gamma-Be<sub>2</sub>BO<sub>3</sub>F was studied in DFT-PBE, where its volume equals 10.4 Å3/atom. As measured, Be2BO3F (C2/c) has a volume of 10.13 Å³/atom (diffraction).
Mn<sub>3</sub>Li<sub>7</sub>O<sub>3</sub>F<sub>7</sub> (#123) was studied in r2SCAN+U, where its volume equals 9.3 Å3/atom.
Within r2SCAN+U, CoF4 (P21/c) is found to have a volume of 12.3 Å3/atom.
Within DFT-r2SCAN, GaMnLu (#189) is found to have a volume of 19.3 Å3/atom.